compound  symmetry  method  result  expt.
Nb3WC2N2  P3m1  HSE06  elastic tensor component C33 889.2 GPa; elastic tensor component C44 196.3 GPa; VRH Poisson's ratio 0.229; isotropic aggregate VP 8.093 km s⁻¹; transverse acoustic velocity vT in polycrystalline form 4.801 km s⁻¹; θD from elastic constants 717.4 K  -
AlAgSe2  P42/m  LAK  calculated smallest direct gap 3.026 eV  AlAgSe2 (I-42d): band gap = 2.7 eV (powder, diffuse reflectance)